thortveitite-type In2Si2O7, (100)-plane biaxial strain: +1.5% | HSE06@PBE | theoretical VBM–CBM gap: 4.27 eV
monoclinic ordered PdTe0.5Se1.5 [Pc], (001)-plane biaxial strain: -1.5% | rev-vdW-DF2 | density of states within about 0.4 eV of the Fermi energy: 0.566 states/eV per atom | strain energy Es: 1.888 meV per atom
monoclinic CsNiSn3O8 [Cm] | PBE+U | formation energy from the elements: -1.84 eV atom⁻¹
monoclinic Ti2NbVO8 [C2/m], under 1.5 GPa pressure | LDA | density of states within about 0.4 eV of the Fermi energy: 0.402 states/eV per atom | spin polarisation near the Fermi level: 64.96 % | largest local magnetic moment (spin contribution): 1.192 μB
trigonal Sc4YBN6 [P3m1] | MACE-MPA-0 (machine-learned potential) | atomic volume: 13.9 Å³ per atom
trigonal GaB5N4As2 [P3m1], under 8 GPa pressure | rev-vdW-DF2 | atomic volume: 10.2 Å³ per atom
hexagonal MoHfS4 [P-6m2] | SevenNet-l3i5 (machine-learned potential) (remark: doubtful: it includes the strain energy of another functional's geometry) | formation energy from the elements: -1.05 eV atom⁻¹
trigonal CdZn5Te6 [P3m1] | PET-OMAD-S (machine-learned potential) | atomic volume: 29.0 Å³ per atom
CdSnSTe [R3m] | TPSS | formation energy from the elements: -0.35 eV atom⁻¹
hexagonal AlB2N3 [P63mc], (0001)-plane biaxial strain: +1% | PET-MAD-S 1.6 (machine-learned potential) | strain energy Es: 3.244 meV per atom | average in-plane stress (σxx + σyy)/2 (tensile > 0): 6.875 GPa
rhombohedral ordered Si0.5Ge0.5 [R-3m], (0001)-plane biaxial strain: +0.75% | PBEsol (remark: doubtful) | electron effective mass: 0.05 m₀
trigonal GaIn5N6 [P3m1] | SevenNet-0 (machine-learned potential) | atomic volume: 15.4 Å³ per atom
monoclinic MnFePd3Pt3 [P2/m] | LDA | density of states within about 0.2 eV of the Fermi energy: 0.841 states/eV per atom | spin polarisation near the Fermi level: -4.21 % | largest local magnetic moment (spin contribution): 3.621 μB
Cu2O [Pn-3m] | LDA | Poisson's ratio (Hill): 0.485 | aggregate compressional wave velocity VP: 4.845 km/s | aggregate shear-wave velocity VS: 0.838 km/s | θD^el: 124.0 K [experiment: Poisson's ratio 0.455 (Cu2O type, Hill average from single-crystal elastic constants, ultrasonic pulse), longitudinal speed of sound 4.5 km/s (single crystal), Debye temperature 181 K (from elastic constants)]
hexagonal IrRhPt6 [P-6m2], (0001)-plane biaxial strain: -3.6% | SevenNet-0 (machine-learned potential) | atomic volume: 14.8 Å³ per atom
corundum-type Ti2O3 [R-3c], -1% uniaxial strain along [11-20] | GFN1-xTB (tight binding) | atomic volume: 9.4 Å³ per atom [experiment: unstrained Ti2O3 (R-3c): volume 10.53 Å³/atom (diffraction)]
orthorhombic Zr3GeO8 [Amm2] | r2SCAN (remark: doubtful) | hole conductivity effective mass (directional harmonic mean): 1.843 m₀
monoclinic In6P5As [Cm], -1% [001] uniaxial strain | GFN1-xTB (tight binding) | strain energy Es: 0.547 meV per atom | uniaxial stress (tension positive): -0.655 GPa
α-Zr [P63/mmc], +1% [0001] uniaxial strain | EAM (force field) | wavenumber of the lowest-lying optical phonon at the Brillouin zone centre (negative if imaginary): 86.06 cm⁻¹
MoTe2, 2D slab | LDA | ionization energy: 5.07 eV
orthorhombic Hf2NiCu [Amm2], (010)-plane biaxial strain: +0.8% | WC | atomic volume: 16.1 Å³ per atom
orthorhombic Hf3ZrC3O [Pmmm] | MACE-MPA-0 (machine-learned potential) | B0: 261 GPa
monoclinic Sn5CuO6 [Pm] | PBE+D3(BJ) | formation energy from the elements: -1.18 eV atom⁻¹
monoclinic Gd3Pt4Ge6 [P21/m] | PBE+U | lattice constant a: 8.836 Å | b lattice parameter: 4.402 Å | lattice constant c: 13.33 Å | lattice parameter β (conventional cell): 99.50 deg